Simulation summary

LaTaNbIr2 in I-4m2
functional: hybrid DFT (HSE06)
computed Eg: 0.00 eV

CsLaO2 in P6_3/mmc
functional: hybrid DFT (HSE06)
heat of formation: -2.61 eV/atom

Cu2Co in P-3m1
functional: DFT (r2SCAN)
remark: doubtful; without LO-TO splitting
ω_max(Γ): 271 1/cm

LiNbF6 in Fm-3m
functional: DFT-PBEsol
⟨ε∞⟩: 2.127
directionally averaged long-wavelength refractive index: 1.458
optical anisotropy Δn (ne − no): 0.000

Sc3As2S in Immm, at 15 GPa
functional: hybrid DFT (HSE06)
remark: without LO-TO splitting
ω_max(Γ): 360 1/cm

HfSiO4 in I41/amd, +1.5% biaxial strain in the (001) plane
functional: DFT (r2SCAN)
volume: 11.0 Å³/atom
lab value: unstrained HfSiO4 (I41/amd): volume 10.73 Å³/atom (diffraction)

TiTa5 in C2/m
functional: DFT-PBEsol
volume: 17.5 Å³/atom

Y3GaN in Pm-3m
functional: SevenNet-0 (machine-learned potential)
lowest zone-center optical phonon frequency (negative if imaginary): 68.26 1/cm

Zr3NiCu2Al3 in P-62m
functional: DFT (r2SCAN)
heat of formation: -0.58 eV/atom

Fr2Mn2BrCl5 in Amm2, +0.8% uniaxial strain along [100]
functional: AM05+U
remark: not the ground state
magnetization M: 1.00 μB/atom

MgPb2S2Se in Immm
functional: LAK
harmonic mean of the directional hole effective masses: 0.291 m₀

CaGaGeH in P3m1
functional: hybrid DFT (HSE06)
computed Eg: 0.96 eV